Computed values

1. CdO [F-43m]: HSE06 volume 16.3 Å³ per atom; vs lab value: CdO (Fm-3m): volume 12.94 Å³/atom (diffraction)
2. Bi12 O20 Ti1 [I23, no. 197], gap: HSE06, wavelength: 589, thickness: 500: r2SCAN with spin-orbit coupling, by independent particles and with the shift to HSE06's gap spread of the absorption onset energy E_onset between polarisations (with SOC) 0.00 eV, absorption coefficient at 589 nm with SOC 0 per μm, upper limit of solar power conversion efficiency (PCE) for a 500 nm film with SOC included 1.1 %, independent-particle electronic dielectric constant ε∞ with SOC 5.68, SOC-corrected Abbe value 14.9
3. BeTe [F-43m]: HSE06+D3 high-frequency dielectric constant 6.91, frequency of the lowest-lying optic mode at the zone centre 504 cm-1, top of the phonon spectrum at Γ with the LO–TO correction applied 536 cm-1; vs lab value: electronic permittivity 7 (zinc blende, 298 K, infrared reflection)
4. As2 Hg1 [P-3m1, no. 164]: r2SCAN rigidity modulus 10 GPa, Young modulus 27 GPa
5. K6O [P-3m1]: r2SCAN E_f -0.41 eV atom⁻¹
6. Nb1 Se1 (0001) surface [R-3m, no. 166]: r2SCAN (remark: perhaps lowered by a distortion) surface energy per unit area 0.87 J/m^2
7. B1 Mo1 O3 [Cmcm, no. 63]: Boltzmann equation in r2SCAN+U (remark: without scattering by spins) lattice thermal conductivity anisotropy κ_max/κ_min at 300 K (r2SCAN+U, BTE) 1.16, r2SCAN+U BTE phonon thermal conductivity κph in the direction of poorest heat conduction at 300 K 27.82 W m-1 K-1, r2SCAN+U direction-averaged lattice thermal conductivity κL at 300 K 30.8 W m-1 K-1
8. BaGe2As2 [P42mc], temperature: 300: r2SCAN lattice thermal conductivity κL in the c direction at 300 K from the phonon BTE with the r2SCAN functional 1.54 W m-1 K-1
9. Cl1 Hf1 K2 Te2 [P-3m1, no. 164]: r2SCAN+rVV10, from the Fermi surface mean intraband plasma frequency 2.69 eV
10. ordered GeTe0.5Se0.5 [R-3m, no. 166]: Meep, on r2SCAN with the gap of HSE06 wire-grid polarizer extinction ratio at 193 nm 1.5 dB, optical transmission through the wire-grid polarizer (WGP) at 193 nm 14 %
11. ordered Hg0.25Zn0.75Sb2 [P2_1, no. 4], temperature: 600, bands: hse06, carriers: holes, doping: 19: strained cells' levels (r2SCAN, without spin-orbit coupling) DP constant for holes 1.7 eV
12. Ge3 Zr1 [Cmcm, no. 63]: r2SCAN E_f -0.37 eV atom⁻¹
13. Se2 Sn1 Sr1 [R-3m, no. 166]: HSE06 with spin-orbit coupling where it matters electron effective mass m* 0.25 m0
14. Al1 Ge3 Mo2 [P4mm, no. 99]: r2SCAN E_f -0.16 eV atom⁻¹
15. As12 P4 Si9 Te4 Zn10 [I-4, no. 82], gap: HSE06, wavelength: 800, thickness: 500: HSE06 (with r2SCAN's spin-orbit coupling added) calculated band gap including spin-orbit coupling 1.74 eV, calculated band gap indirectness with SOC (E_dir − Eg) 0.01 eV
16. Hf2 O3 Se1 [P2_1, no. 4]: r2SCAN+rVV10 E_f -3.13 eV atom⁻¹
17. ZnPtO3 [R3c], temperature: 300: r2SCAN lattice thermal conductivity κL in the c direction at 300 K from the phonon BTE with the r2SCAN functional 18.65 W m-1 K-1
18. Au1 Fe4 Pd3 (110) surface [I4/mmm, no. 139]: r2SCAN surface energy per unit area 1.86 J/m^2
19. Ru2Rh2BeSi2 [Pnma]: r2SCAN bulk modulus 248 GPa
20. Zn3GaO3N [P3m1]: HSE06 calculated energy band gap 2.36 eV
21. PbSn2O6 [P42/mnm], (110) surface: r2SCAN surface energy per unit area 1.17 J/m^2
22. O11 V2 W2 [P-1, no. 2]: r2SCAN total magnetic moment per atom 0.00 μ_B/atom
23. Al5 Hf1 Si1 Zr1 (001) surface [Pmm2, no. 25]: r2SCAN surface energy per unit area 1.93 J/m^2
24. Ga2 N4 Sn1 Zn1 [P-42m, no. 111]: Slack's formula on r2SCAN's elastic constants κ_lat at 300 K from Slack's equation 15.5 W m-1 K-1